formula, space group, case, functional, remark, result, experiment
tetragonal GaB2N2P, "I-4m2, #119", -1% (110) biaxial strain, PBEsol, -, computed band gap 0.68 eV, -
MgTiZn2, Fm-3m, -, MACE-MPA-0 (machine-learned potential), -, lowest optical phonon at the zone centre (negative if imaginary) 116.6 cm⁻¹, -
tetragonal BaZnIn3, "I4mm, #107", -, PBEsol, -, density of states within about 0.2 eV of the Fermi level 0.360 states/eV per atom, -
cubic Ba2InPO6, "Fm-3m, #225", in the unit cell of Ba2InSbO6, r²SCAN, -, lowest optical phonon at the zone centre (negative if imaginary) -245.6 cm⁻¹, -
hexagonal AuCu3, "P6_3/mmc, #194", -, LDA, -, volume 12.4 Å³/atom, AuCu3 (Pm-3m): volume 13.08 Å³/atom (diffraction)
SrAg2Zn, R3m, -, rMS-RPBEl, -, formation energy -0.20 eV/atom, -
tetragonal LiZn2GaSe4, "I-42m, #121", -, PBEsol, -, volume 22.5 Å³/atom, -
cubic La3CoSn, "Pm-3m, #221", -, PET-OMat-S (machine-learned potential), without LO-TO splitting, highest zone-center phonon 126 cm-1, -
tetragonal Co2MnAl, "P4/mmm, #123", -, SevenNet-0 (machine-learned potential), without LO-TO splitting, highest zone-center phonon 305 cm-1, -
cubic Mg3La, "Pm-3m, #221", -, PET-OMAD-S (machine-learned potential), -, volume 27.5 Å³/atom, Mg3La (Fm-3m): volume 26.29 Å³/atom (diffraction)
MnNi5, Cmmm, -, PBEsol, -, magnetic moment 0.99 μB/atom, -
trigonal SrCa2F6, "P-31m, #162", -, r2SCAN+D3(BJ), -, lowest optical phonon at the zone centre (negative if imaginary) 52.38 cm⁻¹; mean electronic relative permittivity 2.030; long-wavelength refractive index (mean over directions) 1.425; birefringence (extraordinary less ordinary index) -0.036, -
trigonal CaLaZn3In, "P3m1, #156", in the unit cell of BaLaZn3In, HSE06, without LO-TO splitting, highest zone-center phonon 156 cm-1, -
trigonal SrMg2P2, "P-3m1, #164", "ε_[0001] = +2.4%, uniaxial", TASK, -, computed band gap 2.52 eV, -
SrGa6, P4/mmm, -, HSE06, -, formation energy -0.28 eV/atom, -
HfZr3Pd2, P4mm, -, r²SCAN, -, density of states within about 0.4 eV of the Fermi level 0.666 states/eV per atom, -
tetragonal MnCuZn6, "P4/mmm, #123", +2% (001) biaxial strain, HSE06, -, magnetic moment 0.48 μB/atom, -
orthorhombic CsK2Br3, "Immm, #71", under 2 GPa, r²SCAN, -, longest distance from Br to its first shell of neighbours 3.477 Å; change in volume -10.31 %, -
tetragonal HfCrN, "P4/nmm, #129", -, HSE06, -, volume 11.7 Å³/atom, -
orthorhombic CdO, "Cmc2_1, #36", -, PBEsol, -, volume 16.3 Å³/atom, CdO (Fm-3m): volume 12.94 Å³/atom (diffraction)
monoclinic GaAl3PN2As, "Pm, #6", -, LDA, -, energy of mixing from GaAl3N3As and GaAl3P3As in the Pm structure 5.543 meV/atom, -
trigonal CsLiTiF6, "P312, #149", -, r²SCAN, -, hole mass (harmonic mean over directions) 2.419 m_e, -
rhombohedral Sn2CGe, "R3m, #160", -, r²SCAN, without LO-TO splitting, highest zone-center phonon 572 cm-1, -
Zn2SnO4, Imma, -, DD-r2SCANH+SOC, -, computed band gap 2.53 eV, -